{"compound": "h-BN", "system": "ε_biax = -4.5% in the (0001) plane, all other strains zero", "lab value": "BN (hexagonal layered, P63/mmc): smallest direct gap = 6.36 eV (film, 300 K, photocurrent excitation spectroscopy)", "method": "PBE+rVV10L", "calculated E_g^dir [eV]": 4.130}
{"compound": "TlGaSSe", "system": "sheet", "method": "r²SCAN+D4", "calculated E_g^dir [eV]": 0.747}
{"compound": "Sr6CGeO2", "space_group": "Imm2, orthorhombic", "method": "HSE06@PBE", "calculated E_g^dir [eV]": 1.282}
{"compound": "Ba2ZrSnO6", "space_group": "Fm-3m, cubic", "system": "under 6 GPa pressure", "lab value": "BaZr0.5Sn0.5O3 (alloy, Pm-3m) at ambient pressure: band gap = 4.2 eV (UV-vis diffuse reflectance at room temperature)", "method": "SCAN", "calculated E_g^dir [eV]": 5.160}
{"compound": "In3Ga5N8", "space_group": "P3m1, trigonal", "method": "HSE06@PBE", "calculated E_g^dir [eV]": 1.197}
{"compound": "Sc3AlO6", "space_group": "Cm", "method": "PW91", "calculated E_g^dir [eV]": 4.287}
{"compound": "cubic double perovskite Sr2ZnMoO6", "system": "under 2 GPa pressure", "method": "LAK", "calculated E_g^dir [eV]": 2.750}
{"compound": "Pb2ZrTiO6", "space_group": "P4/mmm, tetragonal", "method": "HSE", "calculated E_g^dir [eV]": 2.853}